DFT-PBE predicts that orthorhombic tantala (Ta$_2$O$_5$) (Pmmn) (-1% (001) biaxial strain) has an E(ε) − E(0) of 4.453 meV per atom and a mean in-plane normal stress in the tension-positive convention of -4.807 GPa.
Experimentally, SnO2 (P42/mnm) has a volume of 11.97 Å³/atom (diffraction). DFT-r2SCAN predicts that fluorite-type stannic oxide (Fm-3m) (remark: doubtful) has a volume of 10.9 Å3/atom.
HSE06@PBE predicts that GeSi3O8 (P-4m2) has a calculated energy gap of 6.77 eV.
DFT-PBE gives empressite (AgTe) ((001) in-plane biaxial strain of -3.6%, no out-of-plane cell relaxation) an electron effective mass m* of 0.14 m_0.
PET-MAD-S 1.6 (machine-learned potential) predicts that trigonal GaBSb$_2$ (P3m1) (remark: without LO-TO splitting) has a maximum zone-center phonon frequency (no LO-TO splitting) of 544 1/cm.
MACE-MPA-0 (machine-learned potential) gives kesterite-type Cu$_2$ZnGeTe$_4$ a volume of 28.4 Å3/atom.
MACE-MPA-0 (machine-learned potential) gives TaOS (Cmmm) (at 8 GPa) a volume of 14.8 Å3/atom.
DFT-PBEsol predicts that Ag2InAl3 (Fmm2) has a density of 6.210 g/cm3, an average nearest-neighbor distance ⟨d$_{NN}$⟩ of 2.725 Å, a b lattice parameter of 9.213 Å and a mean Ag-site bond distance (CN = 10) of 2.764 Å.
DFT-PBEsol gives RuNi2Si6 (P-3m1) a volume of 13.6 Å3/atom.
PBE+D3(BJ) predicts that trigonal ordered SnS$_{0.5}$SeTe$_{0.5}$ (P3m1) (at a pressure of 2 GPa) has a unit-cell parameter a of 3.772 Å, a c-axis lattice parameter of 11.98 Å, a density of 6.244 g/cm3, an average nearest-neighbor distance ⟨d$_{NN}$⟩ of 2.763 Å, a distance from sulfur to the closest atom in its first coordination shell of 2.625 Å and a d$_{max}$ from S to its first coordination shell of 2.625 Å.
PET-MAD-S 1.6 (machine-learned potential) predicts that orthorhombic GaAlBN$_3$ (Amm2) (remark: doubtful: it includes the strain energy of another functional's geometry) has a ΔE$_f$ of -0.69 eV/atom.
DFT-PBE gives a sheet of aluminum nitride (AlN) (strained +1.6% along both in-plane axes) (remark: without LO-TO splitting) a maximum zone-center phonon frequency (no LO-TO splitting) of 795 1/cm.
DFT-PBE predicts that tetragonal Fe$_2$PtPd intermetallic (P4/mmm) ((100) in-plane biaxial strain of -3%, no out-of-plane cell relaxation) has a N(E) within ~0.2 eV of E$_F$ of 0.590 states/eV per atom, a mean carrier speed at the Fermi energy of 4.373 10⁵ m/s, a spin polarisation near the Fermi level of -37.47 %, a maximum spin magnetic moment on a single atom of 2.835 μ_B, an E(ε) − E(0) of 34.98 meV per atom and a mean in-plane normal stress in the tension-positive convention of -14.70 GPa.
DFT-PBEsol predicts that tetragonal barium manganese antimonide (BaMn$_2$Sb$_2$) (I4/mmm) (under uniaxial strain of -1.2% in the [110] direction) (remark: not the ground state) has an average strain perpendicular to the loading direction of 0.495 %.
CHGNet 0.3.0 (machine-learned potential) gives L12 NbRu$_3$ (-2.4% (001) biaxial strain) a volume of 15.0 Å3/atom.
DFT (LDA) gives PbNi3SnS2 (R-3m) (+2.4% biaxial strain in the (0001) plane) a N(E) within ~0.2 eV of E$_F$ of 0.502 states/eV per atom.